Computed values

At the SCAN level, In3PAsSb (space group Pm, #6) (-3.6% [100] uniaxial strain, lateral dimensions fixed) shows an onset of strong absorption (10 per μm) of 1.694 eV, a reflectance at 589 nm of 38.92 %, a refractive index at 589 nm of 4.009, a refractive index at 193 nm of 1.051 and an extinction coefficient at 193 nm of 2.382.

At the hybrid DFT (HSE06) level, Ni9GeSb2 (space group P4/mmm, #123) shows a lowest optical phonon at the zone centre (negative if imaginary) of 84.04 cm⁻¹.

At the LDA (VWN) level, zinc-blende CdS (space group F-43m) shows an electron effective mass of 0.09 m_e. In the lab, CdS (P63mc) shows an electron mass of 0.2 m_e (at Γ).

At the DFT (PBEsol) level, MoPtAu (space group Cmmm, #65) shows a theoretical band gap of 0.0 eV.

At the rVV10 level, Pt2In (space group I4/mmm, #139) (under 15 GPa) shows a density of states within about 0.2 eV of the Fermi level of 0.392 states/eV per atom and a mean Fermi velocity of 7.656 10⁵ m/s.

According to DFT (r2SCAN), zirconium germanate (space group Cm, #8) has a volume of 13 Å³/atom. As measured, ZrGeO4 (I41/a) has a volume of 10.41 Å³/atom (diffraction).

According to DFT (r2SCAN), GeHfS2Te2 (space group P-3m1, #164) has a density of states within about 0.2 eV of the Fermi level of 0.253 states/eV per atom.

At the DFT (PBEsol) level, Mn3NiAl4 (space group Fmmm) shows a magnetic moment of 0.7 μB/atom.